- ScSbO4 (Cmmm): DSH theoretical bandgap 4.7 eV
- LaNi2Ga intermetallic (R-3m), using the LaNi2Si cell parameters: rev-vdW-DF2 theoretical bandgap 0.0 eV
- radium strontium oxide Ra4SrO5 (I4/m): PBEsol theoretical bandgap 1.9 eV
- carbon diselenide (CSe2) (Pa-3): vdW-DF2 theoretical bandgap 2.3 eV
- Ga2Al2As3Sb (C2): HSE06 theoretical bandgap 1.5 eV
- AlSiP (R3m), (11-20)-plane biaxial strain: +1.5%: HSE06 theoretical bandgap 1.6 eV
- 2H-tantalum diselenide, +0.8% [1-100] uniaxial strain: SCAN theoretical bandgap 0.0 eV; vs experiment: unstrained TaSe2 (P63/mmc): band gap = 0 eV (a metal, no gap)
- Fr3CsBr4Cl4 (Amm2): B3PW91 theoretical bandgap 3.8 eV
- manganese chromium selenide MnCr2Se4 (P-1), (001)-plane biaxial strain: -3%: HSE06 theoretical bandgap 0.9 eV
- cadmium lead selenide CdPb5Se6 (C2/m): HSE06 theoretical bandgap 1.1 eV
- calcium iodide (CaI2) (P-62m): AM05 theoretical bandgap 2.8 eV; vs experiment: CaI2 (P-3m1): band gap = 6.0 eV
- In2AlAs2Sb (Cm): PBEsol (remark: doubtful: it relaxed to a cell whose proportions differ from the given one's by over 8%) theoretical bandgap 0.0 eV
- Pd2In3 (P-3m1), -2.4% biaxial strain in the (0001) plane, other dimensions held: HSE03 theoretical bandgap 0.0 eV
- BaSiN2 (I-42d), (110)-plane biaxial strain: +1.6%: GW (G0W0 from r²SCAN) theoretical bandgap 3.2 eV; vs experiment: unstrained BaSiN2 (Cmce): optical gap = 4.1 eV (roughly, at an unstated temperature)
- HfZrMoIr (P4mm): N12-SX theoretical bandgap 0.0 eV
- 10H-silicon carbide (P3m1): HSE06 theoretical bandgap 2.9 eV; vs experiment: SiC (6H, P63mc): band gap = 3.0 eV (UV-Vis-NIR transmission)
- zirconium silicide ZrSi7 (Fm-3m): HSE06 theoretical bandgap 0.0 eV
- Zn2Cd2Se2TeS (P1): HSE06 theoretical bandgap 1.8 eV
- rubidium silver bromide Rb3AgBr2 (I4/mmm), using the Cs3AgBr2 cell parameters: PBEsol+SOC theoretical bandgap 1.8 eV
- sodium calcium lutetium hydride NaCaLuH6 (P-6), (0001)-plane biaxial strain: -1%: r²SCAN+SOC theoretical bandgap 3.5 eV
- ThO2 (Fm-3m), -2.25% uniaxial strain along [111]: HSE06 theoretical bandgap 6.2 eV; vs experiment: unstrained ThO2 (fluorite (cubic), Fm-3m): band gap = 5.4 eV (single crystal, spectroscopic ellipsometry)
- lanthanum copper antimonide LaCuSb2 (P4/nmm): r²SCAN+SOC theoretical bandgap 0.0 eV; vs experiment: band gap = 0 eV (a metal, no gap)
- gold lead bismuth antimonide Au4Pb4BiSb3 (P-43m): HSE06 theoretical bandgap 0.0 eV
- CoCu5 (P4/mmm), +1.5% uniaxial strain along [001]: TASK theoretical bandgap 0.0 eV
- B1 zinc oxide, (110)-plane biaxial strain: -0.75%: HSE06 theoretical bandgap 2.5 eV; vs experiment: unstrained ZnO (wurtzite, P63mc): band gap = 3.2 eV
- dinickel boride (Ni2B) (I4/mcm), +2% biaxial (001) strain at constant perpendicular cell length: HSE06 theoretical bandgap 0.0 eV; vs experiment: unstrained Ni2B (I4/mcm): band gap = 0 eV (metallic, no gap)
- Sc3Ru3Ge2Si (P-62m): PBEsol theoretical bandgap 0.0 eV
- TaRuAs (F-43m): evGW0@r²SCAN theoretical bandgap 0.8 eV
- ErScO2 (R-3m): WC theoretical bandgap 0.0 eV
- GaBNAs (P-6m2), (0001)-plane biaxial strain: +1%: B3PW91 theoretical bandgap 0.9 eV
- CuPt-ordered Ga2AsSb (R3m): MS2 theoretical bandgap 0.0 eV; vs experiment: GaAs0.5Sb0.5 (alloy, F-43m): band gap = 0.81 eV
- LaPdGa (Imm2): r²SCAN-L theoretical bandgap 0.0 eV